Calculated properties

Compound; Space group; System; Functional; Remark; Result; measured
GeSiTi; Fdd2; -; PW91; -; density of states within about 0.2 eV of the Fermi level 0.364 states/eV per atom; -
cesium bismuthide; P63/mmc; -; PBE; doubtful: the average over energy may be far from the value at the Fermi level itself, and can even change the other way; density of states within about 0.2 eV of the Fermi level 0.121 states/eV per atom; -
B2 AgZn; -; -; PBEsol; -; "density of states within about 0.2 eV of the Fermi level 0.249 states/eV per atom; mean Fermi velocity 14.09 10⁵ m/s"; -
Cu5Pt; C2/m; +1% axial strain in the [001] direction; TPSS; -; density of states within about 0.2 eV of the Fermi level 0.311 states/eV per atom; -
S4SnTa; P-6m2; -; optB88-vdW; -; density of states within about 0.2 eV of the Fermi level 0.494 states/eV per atom; -
Ni3CuAl4; R-3m; -1% biaxial strain in the (0001) plane; PBEsol; -; "density of states within about 0.2 eV of the Fermi level 0.331 states/eV per atom; energy relative to the unstrained cell 2.844 meV/atom; mean in-plane stress, positive in tension -3.885 GPa"; -
rock-salt zirconium nitride; Fm-3m; -; LDA; -; "density of states within about 0.2 eV of the Fermi level 0.317 states/eV per atom; mean Fermi velocity 10.66 10⁵ m/s; shear modulus (Hill average) 166.4 GPa; Young's modulus (Hill average) 417.3 GPa; elastic constant C11 617.7 GPa; elastic constant C12 114.6 GPa"; shear modulus = 153 GPa (rock salt, average shear modulus), Young's modulus = 510 GPa (fcc), C11 = 471 GPa (295 K, neutron scattering), C12 = 88 GPa (295 K, neutron scattering)
InSn; Cmme; -; PBE; -; "density of states within about 0.2 eV of the Fermi level 0.471 states/eV per atom; mean Fermi velocity 10.10 10⁵ m/s"; -
TiNbRu2; Fm-3m; -; PBE; doubtful; density of states within about 0.2 eV of the Fermi level 0.897 states/eV per atom; -
NaAlSi; P4/nmm; -; r2SCAN; -; density of states within about 0.2 eV of the Fermi level 0.106 states/eV per atom; -
HfTiW4; F-43m; [001], [110] shear strain component = +3%; optB88-vdW; -; density of states within about 0.2 eV of the Fermi level 0.451 states/eV per atom; -
Fe4In2NbTa; R-3m; (0001) biaxial strain, ε = +1.2%; PBE+SOC; doubtful; density of states within about 0.2 eV of the Fermi level 0.209 states/eV per atom; -
NiAs-type palladium antimonide; -; -; PBE; -; "density of states within about 0.2 eV of the Fermi level 0.471 states/eV per atom; mean Fermi velocity 7.967 10⁵ m/s"; -
TiZr2Al; Fm-3m; on the lattice of HfZr2Al; LDA; -; "density of states within about 0.2 eV of the Fermi level 1.447 states/eV per atom; mean Fermi velocity 1.839 10⁵ m/s; spin polarisation near the Fermi level 14.13 %; largest spin moment on one atom 0.656 μB"; -
ZrW2; Fd-3m; -3.6% biaxial strain in the (001) plane; r2SCAN; -; "density of states within about 0.2 eV of the Fermi level 0.425 states/eV per atom; energy relative to the unstrained cell 52.87 meV/atom; mean in-plane stress, positive in tension -13.12 GPa"; -
InSi2Sr; P4/mmm; pressurized to 0.5 GPa; PBE+SOC; -; density of states within about 0.2 eV of the Fermi level 0.436 states/eV per atom; -
Ag3CuAu2Sn2; Pm; -; LDA; -; density of states within about 0.2 eV of the Fermi level 0.273 states/eV per atom; -
copper aluminum oxide; P4/mmm; -; r2SCAN+D3(BJ); doubtful; density of states within about 0.2 eV of the Fermi level 0.187 states/eV per atom; -
GeMn3; Pm-3m; -; PW91; -; "density of states within about 0.2 eV of the Fermi level 1.085 states/eV per atom; mean Fermi velocity 1.933 10⁵ m/s; spin polarisation near the Fermi level 59.31 %"; -
Co2Fe3Mn; P-3m1; +2% biaxial strain in (10-10), no Poisson relaxation; PBEsol; -; "density of states within about 0.2 eV of the Fermi level 0.941 states/eV per atom; largest spin moment on one atom 2.685 μB; energy relative to the unstrained cell 12.34 meV/atom; mean in-plane stress, positive in tension 8.432 GPa"; -
WAl; C2/m; on the lattice of TiAl; PBEsol; -; density of states within about 0.2 eV of the Fermi level 0.678 states/eV per atom; -
PdSi4Ti; Amm2; using the TiNiSi4 cell parameters; PBEsol; -; density of states within about 0.2 eV of the Fermi level 0.559 states/eV per atom; -
TaNbC2; P-6m2; -; r2SCAN; -; "density of states within about 0.2 eV of the Fermi level 0.771 states/eV per atom; mean Fermi velocity 3.512 10⁵ m/s"; -
AuNiSn8; C222; (001) biaxial strain, ε = -2%; optB88-vdW; doubtful; density of states within about 0.2 eV of the Fermi level 0.370 states/eV per atom; -